Within r2SCAN meta-GGA, BiMg₂IrO₈ (Cmmm) (evaluated at temperature T = 300 K) is found to have a lattice thermal conductivity along the a axis of 10 W/(m·K), a lattice contribution to the b-axis thermal conductivity of 8.8 W/(m·K) and a c-axis lattice thermal conductivity of 19 W/(m·K). Measurements on SbSeI (Pnma) find a band gap of 1.7 eV (powder, diffuse reflectance). SbSeI (Pnma) was studied in r²SCAN+rVV10, where its calculated direct band gap equals 1.67 eV and its calculated SOC-corrected band gap equals 1.47 eV.